Computed values

r2SCAN gives W2AlB2 (Cmmm) a V/N of 11 Å^3/atom.

In experiments on LiZnPO4 (Cc), the volume is 11.97 Å³/atom (diffraction). r2SCAN predicts that LiZnPO4 (Pna21) has a V/N of 12 Å^3/atom.

r2SCAN+rVV10 predicts that orthorhombic Hf$_3$AlN (Cmcm) has a V/N of 16 Å^3/atom.

HSE06 gives monoclinic KVO$_2$(SeO$_4$)·H$_2$O (P2$_1$/c) a V/N of 13 Å^3/atom.

Experimentally, Ba2MnS3 (Pnma) has a volume of 26.93 Å³/atom (diffraction). r2SCAN predicts that orthorhombic Ba$_2$MnS$_3$ (Pnma) has a V/N of 27 Å^3/atom.

r2SCAN predicts that hexagonal Ba$_3$Co(CN)$_3$ (P6$_3$/m) has a V/N of 21 Å^3/atom.

r2SCAN gives tetragonal ZnInGeAs$_3$ (I-42d) (spin-restricted) a V/N of 24 Å^3/atom.

r2SCAN gives tetragonal Fe$_4$Al$_3$Si (P4/mmm) a V/N of 12 Å^3/atom.

r2SCAN gives CdSnSbP (I212121) a V/N of 30 Å^3/atom.

r2SCAN+rVV10 predicts that tetragonal HfNbSn (I4/mmm) has a V/N of 21 Å^3/atom.

r2SCAN predicts that orthorhombic ordered Ge$_{0.25}$Si$_{0.75}$O$_2$ (Immm) has a V/N of 8 Å^3/atom.

r2SCAN gives orthorhombic CaPbZr$_2$O$_6$ (Pmc2$_1$) a V/N of 14 Å^3/atom.

r2SCAN predicts that Nb3S4 (P63/m) has a V/N of 19 Å^3/atom.

r2SCAN+rVV10 gives tetragonal La$_4$Al$_3$O$_{10}$ (I4/mmm) a V/N of 12 Å^3/atom.

r2SCAN predicts that Rh2SnSi (Pmmn) has a V/N of 16 Å^3/atom.

r2SCAN+rVV10 predicts that BiInTa2O8 (P2/c) has a V/N of 13 Å^3/atom.

r2SCAN gives hexagonal Er$_5$Si$_3$ (P6$_3$/mcm) a V/N of 24 Å^3/atom.

r2SCAN gives orthorhombic Sr$_4$GaSi$_3$ (Amm2) a V/N of 29 Å^3/atom.

r2SCAN gives hexagonal SmZnGe (P6$_3$/mmc) a V/N of 21 Å^3/atom.

Experiment gives KBe2(BO3)F2 (R32) a volume of 11.78 Å³/atom (diffraction). r2SCAN+rVV10 predicts that rhombohedral KBe$_2$(BO$_3$)F$_2$ (KBBF) (R32) has a V/N of 11 Å^3/atom.

Measurements on Sn (I41/amd) find a volume of 27.05 Å³/atom (diffraction). r2SCAN+rVV10 predicts that beta-tin (I4$_1$/amd) has a V/N of 27 Å^3/atom.

r2SCAN predicts that tetragonal Mo$_5$As$_4$ (I4/m) has a V/N of 17 Å^3/atom.

r2SCAN predicts that hexagonal SrIn$_2$As$_2$ (P6$_3$/mmc) has a V/N of 29 Å^3/atom.

When MgIr2 (P63/mmc) is measured, the volume is 16.17 Å³/atom (diffraction). r2SCAN+rVV10 gives orthorhombic MgIr$_2$ (Cmcm) a V/N of 15 Å^3/atom.

r2SCAN+U predicts that Li2NiMn(PO4)2 (Pmc21) has a V/N of 10 Å^3/atom.

r2SCANh predicts that triclinic Bi$_2$S$_6$O$_{21}$ (P-1) has a V/N of 13 Å^3/atom.

r2SCAN predicts that YAl3Ge3 (P63mc) has a V/N of 22 Å^3/atom.

r2SCAN predicts that SrCl4 (P-1) has a V/N of 30 Å^3/atom.

PBEsol predicts that monoclinic ScTi$_2$O$_5$ (C2/c) has a V/N of 11 Å^3/atom.

r2SCAN+rVV10 gives orthorhombic Cu$_2$MgSiSe$_3$S (Pmn2$_1$) (spin-restricted) a V/N of 21 Å^3/atom.

r2SCAN+rVV10 predicts that monoclinic Ca$_4$Fe$_9$O$_{17}$ (C2) has a V/N of 12 Å^3/atom.

HSE06+D3 predicts that Ag2GeTeSe2 (Cmc21) has a V/N of 26 Å^3/atom.